DFT results

## Fe2P2O7 (C2/m), Sb substituting for P, 1 in 6
DFT (r2SCAN) results
remark: doubtful: the cells may differ in a second way, such as a distortion that only some of them made, so their differences needn't come from the stated change
unit cell dimension a: 6.540 Å
b: 8.112 Å
lattice parameter c: 4.855 Å
relative change in mean atomic volume: 4.127 %

## filled skutterudite YFe4P12
DFT (r2SCAN) results
unit cell dimension a: 7.757 Å
expt.: a = 7.79 Å

## LiLuC2O6 (R-3), substitutional In impurity at the Lu site (In_Lu), sublattice concentration 1/4
DFT (r2SCAN) results
unit cell dimension a: 4.782 Å
mean distance between the dopant and its 6 nearest neighbours: 2.179 Å
relative change in mean atomic volume: -1.140 %

## Mg4Zn3O7 (R-3m)
DFT (r2SCAN) results
unit cell dimension a: 2.993 Å
lattice parameter c: 51.26 Å

## CdHg2Zn3S6 (P3m1)
DFT (r2SCAN) results
unit cell dimension a: 3.975 Å
lattice parameter c: 19.83 Å

## LiScSi2O6 (C2/c)
hybrid DFT (HSE06) results
unit cell dimension a: 9.805 Å
b: 9.005 Å
lattice parameter c: 5.366 Å
expt.: a = 9.805, b = 8.949, c = 5.358 Å (powder, 295 K, X-ray diffraction, on the paper's own axes)

## cubic Mg2Ge, substitutional S impurity at the Ge site (S_Ge), 6.25% S doping
DFT (r2SCAN) results
unit cell dimension a: 6.359 Å
mean distance between the dopant and its 8 nearest neighbours: 2.846 Å
relative change in mean atomic volume: -0.364 %

## Na2BiSbTe4 (P2/m), substitutional Si impurity at the Sb site (Si_Sb), sublattice concentration 1/4
DFT (r2SCAN) results
unit cell dimension a: 7.635 Å
b: 4.405 Å
lattice parameter c: 8.000 Å
mean distance between the dopant and its 6 nearest neighbours: 2.884 Å
relative change in mean atomic volume: -1.614 %